{"compound": "LiCdSeH", "space_group": "R-3m, rhombohedral", "method": "PBEsol+D3(BJ)", "mean atomic volume [Å³ per atom]": 17.1}
{"compound": "ZnGa₂Po₄", "space_group": "Fmm2, orthorhombic", "method": "PBEsol", "mean atomic volume [Å³ per atom]": 32.2}
{"compound": "Cr₂W₅", "space_group": "C2/m, monoclinic", "method": "MACE-MPA-0 (machine-learned potential)", "mean atomic volume [Å³ per atom]": 14.9}
{"compound": "Si₆CSn₄Ge", "space_group": "P1, triclinic", "system": "at 4 GPa", "method": "PET-OMAD-S (machine-learned potential)", "mean atomic volume [Å³ per atom]": 21.1}
{"compound": "pyrochlore indium germanate", "method": "PBEsol", "mean atomic volume [Å³ per atom]": 10.6, "observed": "In2Ge2O7 (C2/m): volume 12.73 Å³/atom (300 K, diffraction)"}
{"compound": "CsKMgPb", "space_group": "Amm2, orthorhombic", "method": "r2SCAN-L", "mean atomic volume [Å³ per atom]": 44.4}
{"compound": "Ca₂IrGaO₆", "space_group": "C2/m, monoclinic", "system": "+1.5% biaxial strain in the (010) plane", "method": "MACE-MPA-0 (machine-learned potential)", "mean atomic volume [Å³ per atom]": 11.9}
{"compound": "In3GaAs2Sb2", "space_group": "Amm2", "system": "-2% biaxial strain in the (010) plane", "method": "PBEsol", "mean atomic volume [Å³ per atom]": 29.1}
{"compound": "Pb4Fe3O8Cl", "space_group": "P4/mmm", "system": "at 3 GPa", "method": "PBEsol", "mean atomic volume [Å³ per atom]": 13.6, "observed": "Pb4Fe3O8Cl (P4mm) at ambient pressure: volume 14.70 Å³/atom (diffraction)"}
{"compound": "Cu₂CdCl₄", "space_group": "I-42m, tetragonal", "method": "PBEsol", "mean atomic volume [Å³ per atom]": 22.4}
{"compound": "Cs₂NbBr₂I₄", "space_group": "I4/mmm, tetragonal", "method": "vdW-DF3-opt2", "mean atomic volume [Å³ per atom]": 38.6}
{"compound": "ordered CdPbS₀.₅Se₁.₅", "space_group": "P3m1, trigonal", "method": "PET-OMAD-S (machine-learned potential)", "mean atomic volume [Å³ per atom]": 31.5}
{"compound": "carbon dioxide", "space_group": "Pnma, orthorhombic", "method": "PET-MAD-S 1.6+D3(BJ) (machine-learned potential)", "mean atomic volume [Å³ per atom]": 14.2, "observed": "CO2 (Pa-3): volume 14.82 Å³/atom (150 K, diffraction)"}
{"compound": "ordered In₀.₇₅Ga₀.₂₅P₀.₇₅As₀.₂₅", "space_group": "Amm2, orthorhombic", "method": "BEEF-vdW", "mean atomic volume [Å³ per atom]": 26.1}
{"compound": "Sc₄FePd", "space_group": "P4/mmm, tetragonal", "method": "PET-OMat-S (machine-learned potential)", "mean atomic volume [Å³ per atom]": 19.8}
{"compound": "Ti₃Si₄C₇", "space_group": "R3m, rhombohedral", "method": "SevenNet-l3i5+D3(BJ) (machine-learned potential)", "mean atomic volume [Å³ per atom]": 11.3}
{"compound": "CoNiFe₆", "space_group": "Cmmm, orthorhombic", "method": "PBEsol", "mean atomic volume [Å³ per atom]": 10.9}
{"compound": "Ca3GeO5", "space_group": "P-43m", "system": "-0.5% biaxial strain in the (001) plane", "method": "HSE06", "mean atomic volume [Å³ per atom]": 14.4}
{"compound": "CsGeO6Cl", "space_group": "P312", "method": "HSE06", "mean atomic volume [Å³ per atom]": 14.6}
{"compound": "Y4HfRh5", "space_group": "P4/mmm", "method": "r2SCAN", "mean atomic volume [Å³ per atom]": 19.4}
{"compound": "ZrW₂TaC₄", "space_group": "C2/m, monoclinic", "method": "PBEsol", "mean atomic volume [Å³ per atom]": 10.9}
{"compound": "CoInAl4", "space_group": "Pm", "method": "PBEsol", "mean atomic volume [Å³ per atom]": 16.9}
{"compound": "Li₂CaZrAs₄", "space_group": "P4mm, tetragonal", "system": "+0.75% biaxial strain in the (110) plane", "method": "optB88-vdW", "mean atomic volume [Å³ per atom]": 19.7}
{"compound": "RuAl₂", "space_group": "Pnma, orthorhombic", "method": "PBEsol", "mean atomic volume [Å³ per atom]": 13.8}
{"compound": "ordered Mg₀.₂Hg₀.₈S₀.₈Se₀.₂", "space_group": "Imm2, orthorhombic", "method": "AM05", "mean atomic volume [Å³ per atom]": 25.9}
{"compound": "CoNiAs", "space_group": "P-62m, hexagonal", "method": "OFR2", "mean atomic volume [Å³ per atom]": 11.8}
{"compound": "fcc Ir", "space_group": "Fm-3m", "system": "-1.5% biaxial strain in the (110) plane", "method": "rMS-RPBEl", "mean atomic volume [Å³ per atom]": 13.7, "observed": "unstrained Ir (Fm-3m): volume 14.15 Å³/atom (diffraction)"}
{"compound": "Ag₅Li₃", "space_group": "P4/mmm, tetragonal", "system": "at 9 GPa", "method": "WC", "mean atomic volume [Å³ per atom]": 14.6}
{"compound": "AgInSn", "space_group": "F-43m, cubic", "method": "rSCAN", "mean atomic volume [Å³ per atom]": 25.8}
{"compound": "Xe", "space_group": "Fm-3m", "system": "started as fcc", "method": "r2SCAN+D3(BJ)", "mean atomic volume [Å³ per atom]": 61.2}
{"compound": "V₆MnRu", "space_group": "P4/mmm, tetragonal", "method": "PBEsol", "mean atomic volume [Å³ per atom]": 12.5}
{"compound": "Cr3Co", "space_group": "Pm-3n", "method": "PET-OMat-S (machine-learned potential)", "mean atomic volume [Å³ per atom]": 11.2}